SevenNet-0 (machine-learned potential) run on ScFeNiGe2 (space group I-4m2, #119) finished: volume = 15.1 Å³ per atom
r2SCAN+SOC run on IrRh6Zn (space group P4/mmm, #123) finished: volume = 13.8 Å³ per atom
r²SCAN run on chalcopyrite LiInS2 finished: volume = 22.8 Å³ per atom [measured: LiInS2 (Pna21): volume = 22.43 Å³/atom (diffraction)]
rVV10 run on C12H4I4O2S4 (space group P-1, #2), under biaxial strain of -1% in the (100) plane finished: volume = 16.5 Å³ per atom [measured: unstrained C12H4I4O2S4 (P-1): volume = 17.76 Å³/atom (300 K, diffraction)]
r²SCAN run on cubic NpPd3 finished: volume = 17.6 Å³ per atom [measured: volume = 16.84 Å³/atom (diffraction)]
r²SCAN run on NiCu5Al4 (space group P3m1, #156) finished: volume = 13.0 Å³ per atom
GGA-PBEsol run on SmOF (space group P4/nmm) finished: volume = 12.3 Å³ per atom
HSE06 run on bcc W finished: volume = 15.8 Å³ per atom [measured: volume = 15.85 Å³/atom (diffraction)]